rhombohedral magnesium zirconium oxide (MgZrO₃) in R3c, No. 161 was studied in r2SCAN, where its cell volume per atom equals 11.5 Å^3/atom. monoclinic NiGeSe in P2₁/c, No. 14 was studied in r2SCAN, where its cell volume per atom equals 16.7 Å^3/atom. Within r2SCAN+rVV10, tetragonal barium ruthenium carbide (BaRuC) in P4₂/mmc, No. 131 is found to have a cell volume per atom of 22.0 Å^3/atom. Within r2SCAN+rVV10, RbAuC4 in R-3m is found to have a cell volume per atom of 17.8 Å^3/atom. Within r2SCAN, tetragonal tantalum vanadium carbide (Ta₄VC₅) in I4/m, No. 87 is found to have a cell volume per atom of 10.8 Å^3/atom. Within r2SCAN+rVV10, monoclinic SbAsO₄ in P2₁/m, No. 11 is found to have a cell volume per atom of 14.6 Å^3/atom. Measurements on SbAsO4 (P21/m) find a volume of 14.65 Å³/atom (diffraction). Within r2SCAN+rVV10, orthorhombic calcium tin fluoride (CaSn₂F₆) in Cmc2₁, No. 36 is found to have a cell volume per atom of 15.6 Å^3/atom. When CaSn2F6 (P-1) is measured, the volume is 16.73 Å³/atom (diffraction). tetragonal rhenium aluminum silicide (Re₂AlSi) in P4/mmm, No. 123 was studied in r2SCAN, where its cell volume per atom equals 13.6 Å^3/atom. orthorhombic sodium thorium nitride (NaTh₂N₃) in Immm, No. 71 was studied in PBEsol, where its cell volume per atom equals 16.7 Å^3/atom. Within r2SCAN, rhombohedral potassium sodium platinum hydride (K₂Na₂PtH₆) in R3̄m, No. 166 is found to have a cell volume per atom of 20.6 Å^3/atom. GaBrCl in C2/m was studied in r2SCAN+D4, where its cell volume per atom equals 29.2 Å^3/atom. orthorhombic LiMgPO₄ in Pna2₁, No. 33 was studied in r2SCAN+rVV10, where its cell volume per atom equals 11.9 Å^3/atom. Experiment gives LiMgPO4 (Pnma) a volume of 10.05 Å³/atom (diffraction). Sr2ZnWN4 in P21/m was studied in r2SCAN, where its cell volume per atom equals 14.9 Å^3/atom. Within r2SCAN+rVV10, MgGeI4 in P2/m is found to have a cell volume per atom of 35.0 Å^3/atom. β-Li₂SO₄ was studied in r2SCAN, where its cell volume per atom equals 11.7 Å^3/atom. In the lab, Li2SO4 (P21/c) shows a volume of 11.70 Å³/atom (diffraction). Within r2SCAN, BaYTe2 in P63/mmc is found to have a cell volume per atom of 35.3 Å^3/atom.